crystal & symmetry & case & measured & method & remark & atomic volume [A^3/atom] \\
\hline
CdHgZnSe$_{3}$ & P3m1 & - & - & revPBE & - & 28.8 \\
Mg$_{2}$ZrTiO$_{6}$ & P4/mmm & - & - & MACE-MPA-0 (machine-learned potential) & - & 12.9 \\
CsO$_{3}$Cl & Pnma & (001) biaxial strain, ε = +1.2% & unstrained CsO3Cl (R3m): volume = 19.67 Å³/atom (298 K, diffraction) & r2SCAN & - & 22.2 \\
SnGe & P6$_{3}$/mmc & - & - & LDA & doubtful: it relaxed to a cell whose proportions differ from the given one's by over 8% & 22.8 \\
HfCo$_{6}$Ge$_{3}$Si$_{3}$ & P$\bar{6}$m2 & - & - & PBEsol & - & 12.1 \\
Ca$_{2}$ZnMoO$_{6}$ & I4/m & - & - & MACE-MPA-0 (machine-learned potential) & - & 12.2 \\
NiCu3 & R-3m & - & - & PET-OMAD-S (machine-learned potential) & - & 11.0 \\
In$_{8}$PAs$_{7}$ & R3 & - & - & PBE & - & 26.7 \\
ZrNbTi$_{2}$Si$_{4}$ & Pmm2 & - & - & PBEsol & - & 15.3 \\
cubic CdS & F$\bar{4}$3m & uniaxial strain ε = +2% along [001] & unstrained CdS (F-43m): volume = 24.81 Å³/atom (diffraction) & PBE+D3 & - & 25.7 \\
Cu$_{2}$CdO$_{4}$ & I4$_{1}$/amd & - & - & SevenNet-0 (machine-learned potential) & - & 12.7 \\
SnGe$_{5}$N$_{8}$ & R$\bar{3}$m & - & - & LDA & - & 10.3 \\
YScN$_{2}$ & P4/mmm & - & - & optB86b-vdW & - & 13.0 \\
zinc blende SiSn & - & - & - & PBEsol & - & 27.0 \\
MgAl & Fd$\bar{3}$m & - & - & PBEsol & - & 19.0 \\
Ge3N4 & P31c & - & - & r2SCAN+D3(BJ) & - & 12.3 \\
antiperovskite La$_{3}$InN & Pm$\bar{3}$m & - & volume = 26.96 Å³/atom (diffraction) & PBEsol & - & 26.4 \\
Hg$_{2}$SSe & P3m1 & - & - & Stillinger-Weber (force field) & - & 26.6 \\
Nb3MoO8 & Cmmm & - & - & SevenNet-0 (machine-learned potential) & - & 12.4 \\
MnFePt$_{6}$ & P4/mmm & - & - & PBEsol & - & 14.5 \\
MoSi & P2$_{1}$3 & - & - & r2SCAN & - & 14.4 \\
V$_{2}$MnFe & P4/mmm & - & - & PBEsol & - & 11.4 \\
diamond-cubic Ge & Fd-3m & - & volume = 22.64 Å³/atom (298 K, diffraction) & LDA & - & 21.9 \\
Li$_{4}$BN$_{2}$Cl & P4/mmm & - & - & PBEsol & - & 17.1 \\
vacancy-ordered double perovskite Cs$_{2}$PbCl$_{6}$ & - & - & volume = 31.38 Å³/atom (diffraction) & PBE & - & 35.3 \\
K$_{2}$AgGaH$_{6}$ & Fm$\bar{3}$m & pressure: 9 GPa & - & PBEsol & - & 10.2 \\
Pb2TiHfO6 & P4/mmm & - & - & PBEsol & - & 13.0 \\
Ca$_{3}$SiTe & P$\bar{6}$m2 & - & - & r2SCAN+SOC & - & 30.3 \\
FeCoB$_{2}$ & Pmn2$_{1}$ & (010) biaxial strain, ε = -0.5% & - & revPBE & - & 8.0 \\
HfSn$_{3}$O$_{8}$ & Pmmm & - & - & SevenNet-l3i5 (machine-learned potential) & - & 11.2 \\
AlCu & P$\bar{1}$ & uniaxial strain ε = -2% along [001] & unstrained AlCu (C2/m): volume = 14.03 Å³/atom (diffraction) & CHGNet 0.3.0 (machine-learned potential) & - & 13.9 \\
CuPt-ordered Ga$_{2}$PAs & - & uniaxial strain ε = +1.5% along [0001] & - & r2SCAN+D3(BJ) & - & 21.6 \\